First-principles data

Mg5S4Te (space group I-4) by DD-RSH-CAM -> computed bandgap energy 4.5 eV
γ-TiAl (space group P4/mmm) by LDA (VWN) -> DOS within ~0.2 eV of E_F 0.939 states/eV per atom, mean carrier speed at the Fermi energy 3.587 10⁵ m/s
tetragonal As1 Ge1 Ni5 (space group P4/mmm, tetragonal) by PET-OMat-S (machine-learned potential) -> K_0 174 GPa
tetragonal La1 Ni1 Rh1 Sn2 (space group P4/nmm, tetragonal), biaxially strained by -3% in the (001) plane by r2SCAN -> ε_zz (z normal to the (001) plane) 3.379 %
monoclinic Al1 Cr2 In1 Se6 (space group Cm, monoclinic), in the ferromagnetic phase by rev-vdW-DF2 -> formation energy from the elements -0.5 eV atom⁻¹
triclinic C₅H₄P₂O₃Se₂ (space group P-1, triclinic) by r²SCAN+D3(BJ) -> hole effective mass (harmonic mean over directions) 2.014 m_e
tetragonal Co1 Pt2 Zn1 (space group P4mm, tetragonal) by LDA -> formation energy from the elements -0.2 eV atom⁻¹
orthorhombic Al8 Cu3 Ti1 (space group C222, orthorhombic), under 12 GPa pressure by WC -> cell volume per atom 14 Å3/atom
monoclinic C4 Si3 (space group C2/m, monoclinic) by HSE06 -> cell volume per atom 10 Å3/atom
monoclinic F2 H4 K3 Rb3 (space group C2, monoclinic) by BEEF-vdW -> CBM effective mass 0.67 m_e
hexagonal O3 Sn1 Sr1 (space group P6₃mc, hexagonal), under 15 GPa pressure by r2SCAN -> lattice parameter along the a axis 5.401 Å, unit-cell parameter c 5.270 Å, mass density 6.344 g/cm^3, average nearest-neighbor distance 2.145 Å, mean Sn-site bond distance (CN = 6) 2.041 Å [experiment: O3 Sn1 Sr1 (perovskite, Pnma) at ambient pressure: density 6.434 g/cm³ (from unit-cell volume)]
rhombohedral Bi3 P1 Te6 (space group R3m, rhombohedral) by r²SCAN+rVV10 -> CBM effective mass 0.16 m_e
trigonal C6 Mo2 Si3 Ta1 (space group P3m1, trigonal) by r2SCAN -> mass density 6.220 g/cm^3, average nearest-neighbor distance 1.942 Å, lattice parameter along the a axis 3.163 Å, unit-cell parameter c 16.31 Å, mean Ta-site bond distance (CN = 4) 2.045 Å
Ca4Au4Si3Ge (space group R3) by HSE12s -> computed bandgap energy 0.0 eV
tetragonal Ba3 In2 O6 (space group I4/mmm, tetragonal), under uniaxial strain of +1.5% in the [100] direction, other dimensions fixed by r2SCAN -> hole effective mass (harmonic mean over directions) 0.936 m_e, strain energy per atom 1.467 meV atom⁻¹, axial stress under uniaxial loading (tensile positive) 2.148 GPa
C6H14N2 (space group P21/c), +0.75% biaxial strain in the (001) plane by rVV10 -> hole effective mass (harmonic mean over directions) 2.257 m_e, strain energy per atom 0.041 meV atom⁻¹, average in-plane normal stress (+ tensile, − compressive) 0.117 GPa
In2Ga3Al3N8 (space group P3m1) by r2SCAN -> cell volume per atom 12 Å3/atom
cubic Ga1 N2 Ti7 (space group Fm-3m, cubic) by MACE-MPA-0 (machine-learned potential) -> K_0 146 GPa
C6Cl2N2S4 (space group P21/c) by LDA -> CBM effective mass 1.70 m_e
rhombohedral Al2 B2 P3 Sb1 (space group R3m, rhombohedral) by HSE06 -> computed minimum vertical band gap 1.461 eV
rhombohedral Bi1 Co2 Mg1 O6 (space group R3, rhombohedral), under 16 GPa pressure by PBEsol+DMFT -> largest long-lived d-shell local moment in the paramagnetic state 0.125 μ_B, largest unscreened (instantaneous) d-shell local moment 1.212 μ_B, QP mass enhancement 1.199
trigonal Be1 Cd2 Se2 Te1 (space group P3m1, trigonal) by MACE-MPA-0 (machine-learned potential) -> K_0 49 GPa
orthorhombic Ba2 Bi2 Mg1 (space group Cmc2₁, orthorhombic), uniaxially strained by -0.8% along [010] by PBEsol -> CBM effective mass 0.09 m_e
monoclinic Cl4 O2 Pu1 Rb2 (space group C2/m, monoclinic), biaxially strained by +2.4% in the (001) plane by mBEEF -> cell volume per atom 28 Å3/atom [experiment: unstrained Cl4 O2 Pu1 Rb2 (C2/m): volume 26.12 Å³/atom (100 K, diffraction)]